* LiScCl4 [P2/m]: r²SCAN+rVV10 formation energy -2.37 eV/atom
* LiTaO2F2 [I-4m2]: r²SCAN+rVV10 volume 11.9 Å³/atom
* Rb3(CN)(N3)Br [P1]: HSE06 calculated band gap 6.05 eV
* MnSbSe2I [C2/m]: r²SCAN+rVV10 largest atomic moment 4.43 μB, magnetisation 0.00 T, lead of parallel spins over the best other order -23 meV per magnetic atom
* ThFe3Ni2 [P6/mmm]: r2SCAN formation energy -0.11 eV/atom
* NaSrSb [Pnma]: r2SCAN mean electron effective mass 0.45 m_e
* K2BaHgBi2 [Pmc21]: r²SCAN+rVV10 volume 36.9 Å³/atom
* LiSc(CN2)2 [P2/m]: PBEsol electronic permittivity 4.90, lowest optical vibration at Γ 143 cm⁻¹, highest vibration at Γ, with the longitudinal shift 2227 cm⁻¹, total width of the hyperbolic ranges 579 cm⁻¹
* Be2Zn2P3 [R-3m]: r2SCAN net magnetic moment 0.00 μB/atom
* AgRhS2 [R3m]: r2SCAN volume 18.2 Å³/atom
* Sn3SeS2 [Pnma]: r2SCAN electronic permittivity by r2SCAN 11.85
* Zr3Os [Fm-3m]: PBE spin polarisation of the current, negative for the minority spin 0.0 %
* K2AgP [Cmcm]: r2SCAN net magnetic moment 0.00 μB/atom
* Cd2P3I [C2/c]: HSE06 calculated least direct gap 2.31 eV; vs observed: Cd2P3I (Cc): band gap = 1.83 eV
* MgSiS4 [C2/m]: LDA depth of absorption at 30.4 nm by TDDFT 353.7 nm, depth of absorption at 58.4 nm by TDDFT 20.7 nm, reflectance at 30.4 nm by TDDFT 0.21 %, reflectance at 58.4 nm by TDDFT 10.0 %, depth of absorption at 30.4 nm over that at 58.4 nm 17.1
* Fe4ZnB4 [Immm]: PBEsol, Reuss's bound at 300 K Reuss bulk modulus at 300 K by PBEsol 221.2 GPa
* PaRh2Cu [P4/mmm]: PBEsol volume 15.7 Å³/atom
* NaNbI2Cl6 [P-1], gap: HSE06, wavelength: 620, thickness: 500: r²SCAN with independent particles and HSE06's gap, where absorption reaches 1 per μm photon energy at which absorption reaches 1 per μm 1.80 eV
* TiReTc [P-3m1]: r2SCAN formation energy -0.46 eV/atom
* K2NiF4-type calcium orthogermanate: r2SCAN hole mass in the heaviest direction 2.33 mₑ, holes' distance to the next band at their edge 0.25 eV, electrons' least distance to the next band, among the states near their edge 1.47 eV, holes' least distance to the next band, among the states near their edge 0.16 eV
* Cs2Te5 [Cmcm]: r²SCAN+rVV10 density-of-states mass of the electrons 0.99 mₑ, electron mass in the lightest direction 0.14 mₑ, electron mass in the heaviest direction 3.62 mₑ, electrons' distance to the next band at their edge 0.58 eV, density-of-states mass of the holes 0.55 mₑ, hole mass in the lightest direction 0.27 mₑ
* Li3LaSbP [P2/m]: r2SCAN formation energy -1.06 eV/atom
* MgCuGa2 [Cmcm]: r2SCAN volume 15.9 Å³/atom
* GaSCl [Pnnm]: r²SCAN+D4 with independent particles and HSE06's gap Abbe number 24.6
* GST (Ge2Sb2Te5) [P3m1]: r²SCAN+D4 holes' least distance to the next band, among the states near their edge 0.41 eV, hole mass in the lightest direction 0.29 mₑ, hole mass in the heaviest direction 1.52 mₑ, holes' distance to the next band at their edge 0.91 eV, complexity factor of the electrons 19.4
* Li4ZnO3 [Pmn21]: r²SCAN+rVV10 formation energy -1.92 eV/atom
* K4HgP2 [R-3m]: r²SCAN, of the electrons alone, at long wavelengths birefringence 0.475, refractive index 2.111
* Hf3Ru2RhSn3 [P-62m]: r2SCAN density 11.99 g/cm³, energy above competing phases 10 meV/atom, cohesive energy 5.86 eV/atom, states at Fermi level 0.26 per eV per atom
* Hg2Nb2O7 [Ima2]: r2SCAN (remark: without LO-TO splitting) highest zone-center phonon frequency 878 cm-1
* NaBiTe2 [R-3m], temperature: 300, carriers: holes, doping: 19: r2SCAN holes' deformation potential 1.6 eV, electronic permittivity, as AMSET was given it 11.9
* K2NiSb2 [Cmcm]: r²SCAN+rVV10 calculated band gap 0.18 eV
* Ti3P [I-4]: r2SCAN formation energy -0.91 eV/atom